First-principles data

Crystal; Space group; System; Theory; Remark; Result; lab value
Li₂NaAsO₄; No. 31; chlorine atom occupying an oxygen lattice site (site 2 of 3), 1-in-16 replacement; DFT (PBEsol); -; "total spin magnetic moment of the cell 1 Bohr magnetons; largest single-site spin moment (m_max) 0.165 Bohr magnetons"; -
zirconium triselenide; No. 11; magnesium atom occupying a selenium lattice site (site 1 of 3), 1-in-24 replacement; DFT (LDA); -; calculated E_gap (HOMO-LUMO) 0.000 eV; -
AgP₂VS₆; -; two-dimensional crystal; r²SCAN+D3(BJ)-ATM; not the ground state; formation energy -0.5 eV/atom; -
Al₅InN₅P; No. 8; -; DFT (PBEsol); -; electronic density of states near the Fermi level (within about 0.4 eV) 0.030 states/eV per atom; -
In3Ga4PAs6; Cm; Ge substituting for As (site 5 of 6), 5.56% Ge; DFT (r2SCAN); doubtful: the k-mesh, or the interpolation on it, may be too coarse; mean dopant-site bond length (CN = 4) 2.528 angstrom; -
PtGeTe; Pca21; -; DFT (r2SCAN); -; "lattice constant a 6.291 angstrom; lattice parameter b 6.342 angstrom; c lattice constant 6.277 angstrom; mass density 10.48 g/cm3; ⟨dNN⟩ 2.565 angstrom; closest atom–atom distance 2.511 angstrom"; -
Zn₂Sr₂As₃; No. 12; cadmium atom occupying a zinc lattice site (site 1 of 2), 1-in-12 replacement; AM05; doubtful: it includes the strain energy of another functional's geometry; substitution energy 0.2 eV; -
ZrBrCl; -; neutral chlorine-on-bromine antisite defect in a sheet, 36 atoms/cell; hybrid DFT (HSE06); -; "geometric thickness (center to center of the outermost atoms) 3.561 angstrom; average outward breathing displacement of the defect's nearest neighbours 0.004 angstrom; maximum host-atom displacement Δr_max 0.036 angstrom"; -
monoclinic indium vanadate; No. 12; -; mBEEF; doubtful: it includes the strain energy of another functional's geometry; formation energy -2.3 eV/atom; -
AuCoS2; R-3m; -; mTASK; -; electron effective mass m* 0.49 mₑ; -
Sn₂VS₂Se₄; No. 8; two-dimensional crystal, 1-layer slab; r²SCAN+D3(BJ); doubtful: it includes the strain energy of another functional's geometry; formation energy -0.5 eV/atom; -
Co₄Se₅S₃; No. 146; -; SevenNet-0 (machine-learned potential); -; volume 16 Å³ per atom; -
SrMgPdAg; R3m; Pt substituting for Pd, 1 in 8; DFT (LDA); doubtful: it includes the strain energy of another functional's geometry; substitution energy -0.4 eV; -
PdAuCuSn2; -; (11-20) film, about 9 Å thick (on the ordered crystal's own axes), with Bi for the outermost Sn; DFT (PBEsol); -; vacuum work function 4.4 eV; -
CuRhHf₄; No. 123; -; r²SCAN+SOC; -; electronic density of states near the Fermi level (within about 0.2 eV) 0.561 states/eV per atom; -
In₃PAs₂; No. 44; (100)-oriented surface, film thickness 6.4 Å; DFT (PBEsol); -; calculated Eg 0.4 eV; bulk In3PAs2 (alloy, F-43m): band gap = 0.7 eV (0 K, transmission edge and photoluminescence)
LaRh6In5; Cmmm; neutral In vacancy (site 3 of 3), 36-atom cell; hybrid DFT (HSE06); -; electronic density of states near the Fermi level (within about 0.4 eV) 0.260 states/eV per atom; -
palladium silicide; No. 129; (100)-oriented surface, film thickness 5.6 Å; TM; doubtful: it includes the strain energy of another functional's geometry; surface energy γ 1.7 J/m^2; -
pentaniobium trisilicide; No. 193; rhodium atom occupying a niobium lattice site (8-fold site), 1-in-20 replacement; DFT (r2SCAN); -; "lattice constant a 7.530 angstrom; c lattice constant 5.237 angstrom; mean dopant-site bond length (CN = 8) 2.607 angstrom; relative variation of the volume per atom -0.989 %"; -
Al₅Ni₂; No. 15; -; DFT (PBEsol); without LO-TO splitting; top zone-centre optical mode 427 cm^-1; -
SnCdZnGeAs₄; No. 1; -; MACE-MPA-0 (machine-learned potential); -; volume 26 Å³ per atom; -
Cu₃Pt; No. 12; neutral vacancy on the copper sublattice (site 2 of 3), 32 atoms/cell; r²SCAN+D3(BJ)-ATM; -; electronic density of states near the Fermi level (within about 0.4 eV) 0.327 states/eV per atom; -
MgIn7La4Pt2Li2; P1; -; MACE-MPA-0 (machine-learned potential); doubtful: the cell and its end members may not have kept one structure; ΔH_mix relative to Mg₄La₂PtLi (Amm2) and In₄La₂PtLi (Amm2) -14.85 meV atom⁻¹; -
TiZr₂Si₂; No. 127; -; PET-OMAD-S (machine-learned potential); -; compression modulus 129 GPa; -
HfTiNi4; F-43m; Co substituting for Ni, 1 in 16; BEEF-vdW; -; electronic density of states near the Fermi level (within about 0.4 eV) 1.211 states/eV per atom; -
CuAuY₂Si₂; No. 187; neutral vacancy on the copper sublattice, 24 atoms/cell; hybrid DFT (HSE06); -; electronic density of states near the Fermi level (within about 0.4 eV) 0.251 states/eV per atom; -
Ga₅Mn₂Ti; No. 139; -; MACE-MPA-0 (machine-learned potential); -; "VRH shear modulus G 57.35 GPa; Young's modulus (Voigt–Reuss–Hill average) 146.0 GPa; single-crystal elastic constant C11 175.1 GPa; single-crystal elastic constant C12 80.92 GPa; single-crystal elastic constant C13 77.74 GPa; single-crystal elastic constant C33 145.6 GPa"; -
Mo₃S₃Br; No. 148; neutral bromine-on-molybdenum antisite defect, 28 atoms per supercell, pure elements as reference; DFT (r2SCAN); -; defect formation energy 4.5 eV; -
CaIrSn3; I4mm; neutral Sn interstitial, 25-atom cell; DFT (r2SCAN); -; electronic density of states near the Fermi level (within about 0.4 eV) 0.343 states/eV per atom; -
In₂CdGeAs₄; No. 121; -; MACE-MPA-0+D3(BJ) (machine-learned potential); -; volume 27 Å³ per atom; -
Co₂ThP₂; No. 129; antimony atom occupying a phosphorus lattice site (4-fold site), 1-in-12 replacement; SevenNet-0 (machine-learned potential); -; substitution energy 1.9 eV; -
PtCoRh₂La₆; No. 146; palladium atom occupying a rhodium lattice site (next to 1 Co and 6 La), 1-in-8 replacement; DFT (r2SCAN); -; electronic density of states near the Fermi level (within about 0.4 eV) 0.720 states/eV per atom; -